Calculated properties

Compound; Symmetry; Case; Theory; Remark; Result; measured
Al4N3P (11-20) surface; P3m1, #156; t_film = 4.9 Å; r²SCAN; -; surface energy 1.3 J/m2; -
SnSSe; P3m1, #156; freestanding sheet, thickness of 3 layers; r²SCAN; doubtful; ionization potential 6.6 eV; -
alpha-cristobalite silica (001) surface; -; t_film = 8.8 Å; LDA; doubtful: it includes the strain energy of another functional's geometry; surface energy 2.2 J/m2; SiO2 (amorphous): mean surface energy 0.259 J/m² (296 K, heat of solution)
LiMgN; Pnma; neutral N vacancy, 24-atom cell; GGA-PBEsol; doubtful: the moment doesn't fit the electron count, so bands are partly filled on this k-mesh; "net spin moment of the cell 0.749 μB; largest spin moment on one atom 0.014 μB"; -
CuAs2 (100) surface; Pnnm, #58; t_film = 7.1 Å; GGA-PBE; -; density of states within about 0.2 eV of the Fermi level 0.350 states/eV per atom; -
Co2NiSi6 (110) surface; Immm, #71; t_film = 6.1 Å; LDA; -; surface energy 1.6 J/m2; -
strontium stannate; Imma, #74; Cl-on-O substitution (4-fold site), doped with 16.7% chlorine; GGA-PBEsol; -; "theoretical widest gap near the Fermi level 0.770 eV; theoretical gap between filled and empty levels 0.000 eV"; undoped SrSnO3 (Pnma): band gap 3.9 eV (powder, 295 K, UV-Vis-NIR reflectance)
SnPtS4; P-3m1, #164; I-on-S substitution (next to 3 Pt), 1-in-16 replacement; r2SCAN+rVV10; doubtful: the moment doesn't fit the electron count, so bands are partly filled on this k-mesh; "theoretical widest gap near the Fermi level 0.957 eV; theoretical gap between filled and empty levels 0.000 eV"; -
tetragonal tungsten(VI) oxide; P4/nmm, #129; -; GGA-PBE; -; "lattice constant a 5.366 Å; lattice constant c 3.985 Å"; a = 5.25, c = 3.915 Å (tetragonal, above 700 °C)
TiVSi4; Amm2, #38; -; MACE-MPA-0 (machine-learned potential); -; volume 13 Å³/atom; -
MoSeTe; P63mc; sheet, 1 layer; r2SCAN+rVV10; doubtful; ionization potential 5.7 eV; -
InGaAlAs3; P3m1; -; GGA-PBEsol; without LO-TO splitting; highest zone-center phonon 359 cm-1; -